Computed values

DFT (PBEsol) run on cubic BaNbO₃ finished: net moment = 0.00 μB per atom
DFT (r2SCAN) run on tetragonal SrPd₃As [P4mm] finished: energy of formation = -0.74 eV per atom
hybrid DFT (HSE06) run on triclinic Ge₃Br₄Cl₂ [P1̄] finished: computed band gap = 3.21 eV
a learned potential, which relaxed it where DFT didn't run on hexagonal ScRh₄Be₆ [P6̄m2] finished: volume, as a learned potential alone relaxes it = 11.69 Å³ per atom, formation energy, as a learned potential alone relaxes it = -0.352 eV per atom, energy above rivals, as a learned potential alone relaxes it = 316 meV per atom
DFT (r2SCAN) run on RbLiCu2Br4 [I222] finished: electronic permittivity by r2SCAN = 3.33
DFT (r2SCAN) run on YPt2B2C [I4/mmm] finished: volume = 12.9 Å³ per atom
r²SCAN+rVV10 run on tetragonal BaZnAsF [P4/nmm] finished: computed band gap = 0.57 eV
DFT (r2SCAN) run on tetragonal Li₄Pt₄BeB [P4/m] (remark: relaxed again into space group P4/m) finished: resistivity at 300 K = 9.7 μΩ cm
r²SCAN+rVV10 run on ε-FeO(OH) finished: depth of the polar well = 31.2 meV per atom, barrier to reversing the polarisation = 31.2 meV per atom
r²SCAN+rVV10 run on tetragonal Na₂MgSiSe₄ [I4̄2m] finished: net moment = 0.00 μB per atom
DFT (r2SCAN) run on smirnite (Bi₂O₂(TeO₃)) finished: net moment = 0.00 μB per atom
PBEsol with the coupling to phonons run on orthorhombic Ba₂RhGe [Amm2] finished: Sommerfeld coefficient γ = 12.99 mJ/(mol K²)
hybrid DFT (HSE06) run on orthorhombic AgBeF₃ [Cmc2₁] finished: computed band gap = 3.88 eV
hybrid DFT (HSE06) run on CsPbPO4 [Pnma] finished: computed band gap = 5.30 eV
r²SCAN+rVV10 run on rhombohedral Ba₂N [R3̄m] finished: density = 4.61 g/cm³, cohesive energy = 3.72 eV/atom, states at Fermi level = 0.62 per eV per atom
r²SCAN+rVV10 run on monoclinic NiTa₂Se₅ finished: density = 7.64 g/cm³, energy above competing phases = -26 meV/atom, cohesive energy = 5.22 eV/atom, states at Fermi level = 0.07 per eV per atom
r²SCAN+rVV10 run on monoclinic LiBaBS₃ [P2₁/c] finished: volume = 21.2 Å³ per atom [experimental value: volume 21.44 Å³/atom (diffraction)]
DFT (r2SCAN) run on LaPaO4 [I41/amd] finished: static permittivity = 27.7
an optimally tuned hybrid (PBE-based) run on rhombohedral ordered Cd₀.₅Zn₀.₅Se [R3m] finished: tuned share of exact exchange at short range = 34.1 %, spread of the Wannier function that it's tuned on = 3.02 Å²
r²SCAN, for the best-conducting or the mean polarisation run on hexagonal CaGaGe [P6₃/mmc] finished: energy of the lowest plasmon for the best-conducting or the mean polarisation = 13.73 eV
r²SCAN+D4 run on monoclinic HfTe₃ [P2₁/m] finished: net moment = 0.00 μB per atom
r²SCAN+rVV10 run on rock-salt RbCl [Fm3̄m] finished: volume = 35.1 Å³ per atom [experimental value: volume 35.60 Å³/atom (diffraction)]
DFT (r2SCAN) run on HfAl6 [Cmmm] finished: volume = 16.5 Å³ per atom
the Bethe-Salpeter equation (on r²SCAN's bands) run on tetragonal WOCl₄ [I4] finished: height of the lowest singlet exciton above the lowest triplet = 838.0 meV, binding energy of the lowest singlet exciton by the Bethe-Salpeter equation = 1.163 eV